Computed values

Formula  Space group  experiment  Theory  Remark  Result
rhombohedral titanous fluoride  R3̄c  cohesive energy 5.36 eV per atom (heats of formation)  DFT (r2SCAN)  -  cohesive energy (E_c) 5.48 eV atom⁻¹
ferroelectric LiTaO3  R3c  longitudinal speed of sound 6.19 km/s (acoustic velocity for backward Brillouin scattering), transverse speed of sound 3.6 km/s, Debye temperature 452 K (single crystal, diffraction)  optB88-vdW  -  sound velocity, longitudinal 5.83 km s⁻¹; transverse sound velocity v_t 3.48 km s⁻¹; Debye temperature (Θ_D) 520 K
dipotassium monosulfide  Fm3̄m  formation enthalpy -1.301 eV/atom (298 K, review of thermochemical data)  r2SCAN+D3  -  formation energy -1.3 eV atom⁻¹
TbPO4  I41/amd  -  HSE06+D3  the highest of several in any direction  zone-center LO phonon frequency 1217 cm-1